crystal  space group  system  measured  functional  remark  result
Sc4InN5  R-3m  -  -  vdW-DF-cx  -  CBM effective mass 0.37 m₀
rock salt SnSe  -  -  volume 27.27 Å³/atom (diffraction)  DFT-PBE  -  cell volume per atom 27.6 Å³/atom
SnSeO4  Pnma  -  -  DFT-PBEsol  -  calculated direct band gap 2.766 eV
In$_{2}$GaSb$_{3}$  Imm2, #44  uniaxial strain ε = -4.5% along [010]  -  DFT-r2SCAN  -  cell volume per atom 32.3 Å³/atom
Cd$_{2}$HgS$_{2}$Se  Imm2, #44  -  -  PET-OMat-S (machine-learned potential)  -  cell volume per atom 27.6 Å³/atom
2H delafossite CuInO$_{2}$  -  -  -  DFT-PBEsol  -  lowest optical phonon frequency at Γ (imaginary shown as negative) 36.93 cm-1
Pd$_{5}$CoSi$_{2}$Ge  Amm2, #38  -  -  PET-OMat-S (machine-learned potential)  -  cell volume per atom 14.3 Å³/atom
wurtzite HgS  -  -  -  rev-vdW-DF2  -  E − E(Cmcm) -178.8 meV/atom
GaBAsSb  P3m1  -  -  AM05  -  lowest optical phonon frequency at Γ (imaginary shown as negative) 33.51 cm-1
NbZr3C2Ge2  Cmm2  -  -  SevenNet-0 (machine-learned potential)  -  ΔH$_{f}$ -0.18 eV atom⁻¹
In3Ga  Cmmm  -  -  DFT-r2SCAN  -  longest In–neighbour distance in the first coordination sphere 3.289 Å
NaAgGeS$_{3}$  P2$_{1}$, #4  -  -  DFT-r2SCAN  -  length of lattice vector a 7.174 Å; unit cell dimension b 6.245 Å; lattice parameter c 7.223 Å; ρ 3.505 g cm⁻³; mean nearest-neighbour distance 2.337 Å; angle between the a and c axes of the conventional cell 118.7 deg
ilmenite-type MgTiO$_{3}$  -  same cell size and shape as MgGeO$_{3}$  unstrained MgTiO3 (R-3): band gap 3.7 eV (298 K)  DFT-PBEsol  -  calculated direct band gap 3.722 eV
CaNi$_{2}$As$_{2}$  I4/mmm, #139  -  -  RPBE  -  average DOS within approximately ±0.2 eV of the Fermi level 0.487 states/eV per atom
ZnIn$_{6}$SiN$_{8}$  P3m1, #156  -  -  GFN1-xTB (tight binding)  -  K$_{0}$ 76 GPa
Ru  Fm-3m  -  Ru (P63/mmc): Young's modulus 430 GPa; Ru (hcp, P63/mmc): shear modulus 173 GPa  DFT (LDA)  -  average DOS within approximately ±0.2 eV of the Fermi level 1.025 states/eV per atom; mean Fermi velocity ⟨v$_{F}$⟩ 7.146 10⁵ m/s; shear modulus (VRH average) 217.5 GPa; Hill-averaged Young's modulus 543.5 GPa; C$_{11}$ 553.5 GPa; C$_{12}$ 265.2 GPa
Mn6Cu2CO  P4/mmm  -  -  DFT (LDA)  -  magnetic moment 1.66 Bohr magnetons per atom
ordered Sn$_{0.2}$Si$_{0.3}$Ge$_{0.5}$  R3m, #160  uniaxial strain ε = -3% along [1$\bar{1}$00]  -  RPBE  -  average DOS within approximately ±0.2 eV of the Fermi level 0.062 states/eV per atom
NbGaP  P-62m  -  -  DFT-PBEsol  -  calculated band gap 0.00 eV
TiSiO$_{4}$  F$\bar{4}$3m, #216  -  -  DFT-PBE  doubtful: it includes the strain energy of another functional's geometry  ΔH$_{f}$ -2.89 eV atom⁻¹
K$_{2}$NaMnF$_{6}$  I4/mmm, #139  -  a = 5.778, c = 8.577 Å (tetragonal distorted elpasolite)  DFT-PBE  -  length of lattice vector a 5.878 Å; lattice parameter c 8.799 Å; ρ 2.951 g cm⁻³; mean nearest-neighbour distance 2.185 Å; minimum first-shell distance around Na 2.264 Å; longest Na–neighbour distance in the first coordination sphere 2.269 Å
HfZr$_{6}$TiN$_{8}$  P2/m, #10  -  -  DFT-PBE  doubtful: it includes the strain energy of another functional's geometry  ΔH$_{f}$ -1.71 eV atom⁻¹
ordered In$_{0.75}$Ga$_{0.25}$P  P$\bar{4}$m2, #115  (001) plane strained biaxially by -0.8%  -  DFT-PBE  -  lowest optical phonon frequency at Γ (imaginary shown as negative) 58.14 cm-1
h-BN  P63/mmc  -  -  DFT-PBE  doubtful: it includes the strain energy of another functional's geometry  E − E(R3m) 0.25 meV/atom